DFT results

DFT-LDA gives LuOs2Ge2 in I4/mmm, tetragonal a ΔHf of -0.33 eV atom⁻¹.
TM gives Sc3InO6 in R3, rhombohedral an effective mass of electrons of 0.54 m_e.
MACE-MPA-0 (machine-learned potential) predicts that ordered Ba0.5Sr0.5In2O4 in P1, triclinic has a ΔHf of -1.98 eV atom⁻¹.
AM05 gives Pd2AuIn in P4/mmm a density of states within about 0.2 eV of the Fermi energy of 0.179 states/eV per atom and a Fermi velocity averaged over the Fermi surface of 6.323 10⁵ m/s.
rSCAN predicts that ZnNbF6 in Fm-3m, cubic (remark: doubtful: it includes the strain energy of another functional's geometry) has a ΔHf of -2.88 eV atom⁻¹.
SevenNet-0 (machine-learned potential) predicts that Zr3NbFe2 in P4/mmm, tetragonal has a second-order elastic constant C11 of 184.8 GPa, a second-order elastic constant C12 of 132.9 GPa, a second-order elastic constant C13 of 128.4 GPa, a second-order elastic constant C33 of 159.8 GPa and a second-order elastic constant C44 of -22.52 GPa.
MACE-MPA-0 (machine-learned potential) gives ordered YTi0.5Hf1.5Ir3 in Immm, orthorhombic a bulk elastic modulus of 158 GPa.
PBEsol+SOC gives Fe2PtMnNi4 in P4/mmm, tetragonal a net spin moment of 1.38 μB/atom.
DFT (PBEsol) predicts that RbGaAsH in P63mc has a second-order elastic constant C33 of 47.47 GPa, a second-order elastic constant C44 of 22.37 GPa, a VRH Poisson's ratio of 0.232, an aggregate compressional wave velocity VP of 3.951 km s⁻¹, a vt (polycrystal) of 2.333 km s⁻¹ and a Debye temperature from elastic constants of 271.3 K.
DFT-LDA gives NbIr2Co in Amm2 (remark: doubtful: it includes the strain energy of another functional's geometry) a ΔE relative to Cmcm of 22.97 meV/atom.
revM11 predicts that ordered BeZnS0.5Te1.5 in R3m, rhombohedral has a calculated minimum vertical band gap of 6.839 eV.
WC predicts that Ti2CrRuN4 in P-6m2, hexagonal (remark: doubtful: it includes the strain energy of another functional's geometry) has a ΔHf of -0.76 eV atom⁻¹.
HSE06 hybrid DFT predicts that Al7AsSb6 in I-4m2 has a unit-cell edge length a of 4.314 Å, a lattice parameter c of 42.67 Å, a calculated density of 4.157 g cm⁻³ and a mean nearest-neighbour distance of 2.633 Å.
HSE06 hybrid DFT predicts that Mg2YBiO6 in R3, rhombohedral has a calculated minimum vertical band gap of 3.724 eV.
rVV10 predicts that C4H4N2O3 in P-1 (at 6 GPa) has a hole effective mass (harmonic mean over directions) of 2.301 m_e.
r2SCAN meta-GGA gives LuAlB2O6 in R-3 (+2.4% biaxial strain in the (0001) plane) a mean atomic volume of 9.8 Å³/atom.
DFT (PBEsol) predicts that cubic barium zirconium oxide (-3% biaxial (110) strain at constant perpendicular cell length) (remark: without LO-TO splitting) has a highest phonon wavenumber at q = 0 (without LO–TO splitting) of 615 cm^-1. Experimentally, unstrained BaZrO3 (cubic perovskite, Pm-3m) has a highest zone-centre phonon of 516 cm⁻¹ (single crystal, infrared reflectivity with Kramers-Kronig analysis).
DFT (PBEsol) predicts that V3FeAl2C2 in P3m1 (+1% biaxial strain in the (0001) plane) has a net spin moment of 0.22 μB/atom.
rev-vdW-DF2 gives LaH2I in R-3m, rhombohedral a second-order elastic constant C33 of 39.57 GPa, a second-order elastic constant C44 of 9.48 GPa and a VRH Poisson's ratio of 0.241.
BLYP predicts that ordered CaAl1.5Ga2.5 in Amm2, orthorhombic ((010) in-plane biaxial strain of +3%) has a calculated energy band gap of 0.00 eV.
LAK predicts that RuCuC5N6O in I4mm, tetragonal (remark: doubtful) has a hole effective mass (harmonic mean over directions) of 4.205 m_e.
PET-MAD-S 1.6 (machine-learned potential) predicts that TiNb2Mo3 in Cmmm (+1.5% biaxial strain in the (010) plane) has an elastic strain energy of 4.399 meV/atom and a half-trace of the in-plane stress tensor (compression negative) of 2.834 GPa.
PET-OMat-S (machine-learned potential) gives Mn2RuZnC in P4/mmm, tetragonal (remark: not the ground state) a second-order elastic constant C44 of 65.93 GPa, a VRH Poisson's ratio of 0.256, an aggregate compressional wave velocity VP of 5.241 km s⁻¹, a vt (polycrystal) of 3.003 km s⁻¹ and a Debye temperature from elastic constants of 432.6 K.
GW (G0W0 from r²SCAN) predicts that selenium(VI) oxide (SeO3) in P-421c, tetragonal (under 2 GPa) has a calculated minimum vertical band gap of 5.292 eV.